First-principles data

Measurements on OsSi (P213) find a volume of 13.22 Å³/atom (diffraction). FeSi-type osmium monosilicide (No. 198) was studied in PET-MAD-S 1.6 (machine-learned potential), where its atomic volume equals 13 Å³ per atom.
Zn₆SSe₃Te₂ (No. 156) was studied in optB88-vdW, where its lowest optical phonon frequency at Γ (imaginary shown as negative) equals 26.26 cm^-1.
Within HSE06@PBE, HgSnS₂ (No. 160) is found to have a calculated smallest direct gap of 1.094 eV.
Within PBE, Mg₄SeTe₃ (No. 99) (remark: doubtful: it includes the strain energy of another functional's geometry) is found to have a formation enthalpy of -0.9 eV/atom.
Within r²SCAN+rVV10, Re2WMoTe8 (Pm) (at 6 GPa) is found to have an atomic volume of 23 Å³ per atom.
InAlPAs (No. 25) (-0.5% uniaxial strain along [001]) was studied in HSE06@PBE, where its calculated E_g equals 1.8 eV.
Within r2SCAN, InPb (No. 221) (on the lattice of LiPb) is found to have an electronic density of states near the Fermi level (within about 0.2 eV) of 0.420 states/eV per atom, an avg. Fermi velocity v_F of 15.07 10⁵ m/s, an elastic stiffness coefficient c11 of 117.4 GPa, an elastic stiffness coefficient c12 of 142.3 GPa and an elastic stiffness coefficient c44 of 44.56 GPa.
Measurements on Nd2NiO4 (low-temperature tetragonal (LTT) Ruddlesden-Popper, P42/ncm) at ambient pressure find an ordered moment of 3.2 μB (powder, for Nd, 1.5 K, earlier experiment). Nd2NiO4 (Fmmm) (at 10 GPa) was studied in r2SCAN, where its highest spin magnetic moment among all atomic sites equals 2.884 μB.
Sn₄S₅Te₃ (No. 8) (+3% biaxial strain in the (100) plane) was studied in PBE+D3(BJ), where its a-axis lattice constant equals 24.66 Å, its b equals 3.922 Å, its c equals 6.815 Å, its mass density equals 5.293 g/cc, its ⟨d_NN⟩ equals 2.710 Å and its shortest S nearest-neighbour distance equals 2.614 Å.
An ultrathin sheet of Mo₂SSe₃ (+1.5% biaxial strain in its plane) was studied in PBEsol (remark: doubtful), where its ionization energy equals 5.4 eV.
Within PBE, zinc oxide (No. 131) (remark: doubtful) is found to have an electronic density of states near the Fermi level (within about 0.2 eV) of 0.035 states/eV per atom.
TiZrN₂ (No. 123) (at 2 GPa) was studied in PBE, where its a-axis lattice constant equals 3.142 Å, its c equals 4.431 Å, its mass density equals 6.345 g/cc, its ⟨d_NN⟩ equals 2.215 Å, its shortest N nearest-neighbour distance equals 2.215 Å and its largest N–ligand distance in the first coordination shell equals 2.222 Å.
Within r²SCAN+rVV10, SnGeO₃ (No. 155) is found to have a CBM effective mass of 0.25 m0.
Within PBE, Sr₂IrVO₆ (No. 87) (+1% biaxial strain in the (110) plane) is found to have a calculated E_g of 0.2 eV.
Within vdW-DF2, hafnium disulfide (No. 194) is found to have an atomic volume of 24 Å³ per atom.
In3Ga2BN6 (P3m1) (at 5 GPa) was studied in PBE, where its volume change equals -3.217 %.